cuprous chromite (R-3m) by vdW-DF3-opt2 -> C33 477 GPa, C44 32.4 GPa, C66 58.4 GPa [experiment: C33 470 GPa (experimental value quoted from Aktas et al.)]